Calculated properties

Li3SbO4 (P2/c), C on O's site, site 4g at 0.28 0.4 0.51; HSE06 (remark: further charges may be stable); transition level above valence band (+4/+2): 2.26 eV; transition level below conduction band (+4/+2): 2.89 eV; transition level above valence band (+2/0): 2.77 eV; transition level below conduction band (+2/0): 2.38 eV; transition level above valence band (0/-1): 3.27 eV; transition level below conduction band (0/-1): 1.87 eV
Cl4 Li1 Tl1 (C2/m); r2SCAN+rVV10; calculated layer band gap: 2.82 eV; calculated layer band gap with spin-orbit coupling: 2.82 eV
URuB4 (Cmmm), neutral Ru vacancy, Ru-rich; r2SCAN; unrelaxed formation energy: 2.43 eV; change of net moment: 0.5 μB
Er1 P1 S1 (Pnma), (100)-oriented surface, P-terminated, with ErS beneath; r2SCAN; surface energy: 0.85 J/m2
CdZn4Se4S (Imm2), Cd vacancy; r2SCAN with HSE06 band edges (remark: further charges may be stable); unpaired electrons (charge +2): 0.00; unpaired electrons (charge -1): 1; unpaired electrons (charge -2): 0.00
TiSe3 (P21/m), (100) surface, ending in Se over Se and Ti; r2SCAN+rVV10; surface energy: 0.29 J/m2
CH3NH3AsO2·H2O (P2_1), (101)-oriented surface, terminated by H (out of HN), with O, a half-occupied layer of H, 2 H, O, 2 H, HN and C beneath, from the bulk band edges; r2SCAN+rVV10; electron affinity: 0.49 eV
alpha-quartz SiO2 (P3221), S on O's site next to a vacancy of O; PBE0 (remark: S_O–v_O(-2) has rearranged away from the named sites; the host may rearrange around S_O–v_O(-2)); transition level above valence band (-1/-2): 8.11 eV
double perovskite Sr2ScSbO6 (P2_1/c), tungsten incorporated on the antimony sublattice; r2SCAN with HSE06 band edges (remark: further charges may be stable); emission width at 300 K (hole capture at charge 0): 0.73 eV
BeSnAsP (Cc), (010) surface, ending in As over Sn; r2SCAN; surface energy: 0.89 J/m2
Mg3HgS4 (Pmn21), Mg vacancy, site 4b at 0.25 0.67 0.0, in the growth that favours it most; r2SCAN with HSE06 band edges (remark: further charges may be stable); formation energy with Fermi level at valence band top (charge +4): -0.11 eV; formation energy with Fermi level at valence band top (charge +3): -0.11 eV; formation energy with Fermi level at valence band top (charge +2): 0.21 eV; formation energy with Fermi level at valence band top (charge +1): 1.65 eV; formation energy with Fermi level at valence band top (charge 0): 2.61 eV; formation energy with Fermi level at valence band top (charge -1): 3.78 eV
Y0.5Sn0.5MgCu4 (F-43m), statistically disordered mixed crystal; r2SCAN; mean nearest neighbour distances (Y–Mg): 3.13 Å; mean nearest neighbour distances (Y–Cu): 2.95 Å; mean nearest neighbour distances (Sn–Mg): 3.02 Å; mean nearest neighbour distances (Sn–Cu): 2.93 Å
Mg1 Si2 Sr1 (Pnma), (100)-oriented surface, Si-terminated, with Sr beneath; r2SCAN; tensile surface stress averaged over directions: 0.9 N/m
stannite Cu2ZnSiS4 (I-42m), silicon antisite on the zinc site; r2SCAN with HSE06 band edges; transition level above valence band (+2/+1): 0.87 eV; transition level below conduction band (+2/+1): 1.68 eV; transition level above valence band (+1/0): 1.14 eV; transition level below conduction band (+1/0): 1.40 eV; transition level above valence band (0/-1): 2.18 eV; transition level below conduction band (0/-1): 0.37 eV
monoclinic MnSb2S4 (C2/m); r2SCAN+rVV10; volume: 23.5 Å³/atom; vs expt.: MnSb2S4 (Pnma): volume 22.45 Å³/atom (diffraction)
Ca4 Nb2 O9 (P2_1/c), oxygen vacancy, crystallographic site 4e, x/a = 0.48, y/b = 0.21, z/c = 0.22; r2SCAN with HSE06 band edges (remark: further charges may be stable); unpaired electrons (charge +2): 0.00; unpaired electrons (charge +1): 1; unpaired electrons (charge 0): 0.00
As1 Se1 Te1 (C2/m), (20-1)-oriented surface, Se-terminated, with Te beneath; r2SCAN+rVV10; cleavage energy: 22.9 meV/Å²; tensile surface stress averaged over directions: 0.2 N/m
Bi2 O7 Ti2 (C2/m), niobium incorporated on the titanium sublattice; HSE06; transition level above valence band (+1/0): 3.44 eV; transition level below conduction band (+1/0): 0.41 eV; transition level above valence band (0/-1): 3.47 eV; transition level below conduction band (0/-1): 0.38 eV; transition level above valence band (-1/-2): 3.56 eV; transition level below conduction band (-1/-2): 0.29 eV
ordered InAs0.5P0.5 (P-4m2), carbon incorporated on the arsenic sublattice; r2SCAN+rVV10 with HSE06 band edges; transition level above valence band (0/-1): 0.02 eV; transition level below conduction band (0/-1): 0.86 eV
ordered Hf0.5Zr0.5O2 (Cmmm), phosphorus incorporated on the zirconium sublattice; r2SCAN with HSE06 band edges; emission width at 300 K (hole capture at charge -1): 0.79 eV
ordered Ga0.75Al0.25N (P-43m), nitrogen antisite on the aluminum site, growth conditions giving the lowest defect formation energy; r2SCAN with HSE06 band edges; formation energy with Fermi level in mid gap: 8.88 eV
monoclinic ZrO2 (P2_1/c), silicon incorporated on the zirconium sublattice next to tantalum incorporated on the zirconium sublattice; HSE06; binding energy (positive if they attract) (Si_Zr(+1) + Ta_Zr(+1) → Si_Zr–Ta_Zr(+2)): 0.12 eV; binding energy (positive if they attract) (Si_Zr(0) + Ta_Zr(+1) → Si_Zr–Ta_Zr(+1)): 0.31 eV; binding energy (positive if they attract) (Si_Zr(-1) + Ta_Zr(0) → Si_Zr–Ta_Zr(-1)): 0.24 eV
Cu2GaAlO4 (P-3m1), N on O's site, site 2d at 1/3 2/3 0.09; DD-RSH-CAM (remark: further charges may be stable); transition level above valence band (0/-1): 1.92 eV; transition level below conduction band (0/-1): 1.77 eV
Hg1 In2 Te2 (P2_1/m), (100)-oriented surface, Te-terminated, with In, Te and HgIn beneath; r2SCAN+rVV10; work function: 4.43 eV